{"formula": "TiO2-II", "sg": "Pbcn", "xc": "r2SCAN+rVV10", "formation energy [eV/atom]": -3.38, "experiment": "TiO2 (phase not stated): formation enthalpy -938 kJ/mol, or -3.24 eV/atom"}
{"formula": "Ca3Pt2", "sg": "R-3", "case": "(10-10)-oriented surface", "xc": "DFT-r2SCAN", "specific surface energy [J/m2]": 0.81}
{"formula": "GdAgSe2", "sg": "R-3m", "xc": "DFT-r2SCAN", "magnetic moment [μB/atom]": 0.00}
{"formula": "Fe3CoAl", "sg": "R-3m", "xc": "DFT-r2SCAN", "magnetic moment [μB/atom]": 1.80}
{"formula": "OsIn3", "sg": "P42/mnm", "xc": "r2SCAN+rVV10", "B0 [GPa]": 109}
{"formula": "SrCa3O4", "sg": "I4/mmm", "xc": "DFT-HSE06", "volume [Å³/atom]": 14.7}
{"formula": "Bi2O2Se", "sg": "I4/mmm", "xc": "r2SCAN+rVV10", "G [GPa]": 33, "E [GPa]": 89, "experiment": "Young's modulus 59.9 GPa"}
{"formula": "Ga2SiTe", "sg": "I-42d", "case": "P_i", "xc": "r2SCAN+rVV10", "relaxation volume Ω_rel of an interstitial phosphorus atom [Å3]": 20.3, "net cell magnetic moment change ΔM for one added P atom [Bohr magnetons]": 1}
{"formula": "hexagonal close-packed Ti", "case": "(10-12)-oriented surface", "xc": "r2SCAN+rVV10", "specific surface energy [J/m2]": 2.38, "experiment": "Ti (P63/mmc): mean surface energy 1.7 J/m²"}
{"formula": "SrMg", "sg": "Pm-3m", "xc": "r2SCAN+rVV10", "G [GPa]": 13, "E [GPa]": 32}
{"formula": "Cu8Sn", "sg": "I4/mmm", "xc": "DFT-PBEsol", "B0 [GPa]": 150}
{"formula": "CaMgBi", "sg": "I4/mmm", "xc": "r2SCAN+rVV10", "G [GPa]": 29, "E [GPa]": 71}
{"formula": "Cs3In2I7", "sg": "I4/mmm", "case": "V_I×", "xc": "r2SCAN+rVV10", "change in total cell magnetization due to one vacancy [Bohr magnetons]": 0.00}
{"formula": "TaRhSi", "sg": "Pnma", "xc": "DFT-r2SCAN", "calculated band-gap energy [eV]": 0.00}
{"formula": "Ti4Cd2O", "sg": "C2/m", "case": "(2 0 -3)-oriented surface", "xc": "DFT-r2SCAN", "specific surface energy [J/m2]": 1.47}
{"formula": "Hg2Ir2O7", "sg": "Fd-3m", "xc": "r2SCAN+rVV10", "G [GPa]": 86, "E [GPa]": 225}
{"formula": "LaScSi", "sg": "I4/mmm", "xc": "DFT-r2SCAN", "formation energy [eV/atom]": -0.70}
{"formula": "Ru6Al5Ge", "sg": "Cmmm", "xc": "r2SCAN+rVV10", "G [GPa]": 123, "E [GPa]": 313}
{"formula": "Ba8CdZn15O24", "sg": "Fmm2", "case": "(010) surface", "xc": "DFT-r2SCAN", "specific surface energy [J/m2]": 1.15}
{"formula": "Cd2TeSe", "sg": "P-4m2", "xc": "derived from HSE06, and from the study of doping limits (r2SCAN+rVV10, against HSE06's band edges)", "energy span from the hole-doping limit to the electron-doping limit [eV]": 2.19}
{"formula": "CeMo2Si2C", "sg": "P4/mmm", "xc": "DFT-PBEsol", "formation energy [eV/atom]": -0.55}
{"formula": "Co3S4", "sg": "Fd-3m", "case": "pH: 7, window: potential", "xc": "a Pourbaix diagram (r2SCAN, with tabulated energies of ions and oxides)", "Pourbaix decomposition energy at pH 7 and 0 V [eV/atom]": 0.00, "atomic fraction lost to dissolution or gas evolution at pH 7 and 0 V (excluding O and H) [%]": 0.00, "volume ratio of oxygen-containing solid products to the parent phase at pH 7 and 0 V": 0.0, "minimum electrode potential for stability in water at pH 7 [V]": -0.06, "anodic stability limit in aqueous solution at pH 7 [V]": 0.25}
{"formula": "KPb15Se16", "sg": "Im-3m", "xc": "r2SCAN+rVV10", "magnetic moment [μB/atom]": 0.00}
{"formula": "SrPdCu", "sg": "Imma", "case": "V_Cu×", "xc": "DFT-r2SCAN", "change in total cell magnetization due to one vacancy [Bohr magnetons]": 0.00}
{"formula": "Ag6TcF12", "sg": "R-3", "xc": "DFT-r2SCAN", "crystallographic density Dx [g/cm³]": 5.66, "E_hull (compound itself excluded from the hull) [meV atom⁻¹]": -5, "cohesive energy Ec [eV/atom]": 3.36, "electronic density of states at the Fermi level N(EF) [per eV per atom]": 0.40}
{"formula": "CrRhAs", "sg": "P-62m", "xc": "DFT-r2SCAN", "largest local moment [Bohr magnetons]": 3.42, "magnetisation μ0M [T]": 0.00, "absolute value of the spin polarization at EF [%]": 0.00, "energy by which FM order is favored over the best competing order [meV per magnetic atom]": -14, "experiment": "ordered moment 2.21 μB (for Cr, 3.5 K, neutron powder diffraction)"}
{"formula": "LaCu3", "sg": "Pnma", "xc": "DFT-r2SCAN", "crystallographic density Dx [g/cm³]": 7.80, "E_hull (compound itself excluded from the hull) [meV atom⁻¹]": 22, "cohesive energy Ec [eV/atom]": 4.05, "electronic density of states at the Fermi level N(EF) [per eV per atom]": 0.46}
{"formula": "LiLa2S3", "sg": "C2/m", "xc": "DFT-r2SCAN", "magnetic moment [μB/atom]": 0.00}
{"formula": "ThRh2Si2", "sg": "I4/mmm", "case": "face: (0 0 1)", "xc": "DFT-r2SCAN", "minimum surface energy among terminations of the (001) plane [J/m2]": 1.44, "Φ_(001) (most stable termination) [eV]": 3.99}
{"formula": "Ca8Cr7SbF40", "sg": "P-1", "xc": "r2SCAN+U", "remark": "the magnetic order is undecided", "largest local moment [Bohr magnetons]": 2.38, "magnetisation μ0M [T]": 0.04, "energy by which FM order is favored over the best competing order [meV per magnetic atom]": -1}
{"formula": "TbMn2Si2", "sg": "I4/mmm", "xc": "DFT-r2SCAN", "G [GPa]": 73, "E [GPa]": 170}
{"formula": "Hf2Fe7", "sg": "C2/m", "case": "(1 1 -1)-oriented surface", "xc": "DFT-r2SCAN", "specific surface energy [J/m2]": 2.51}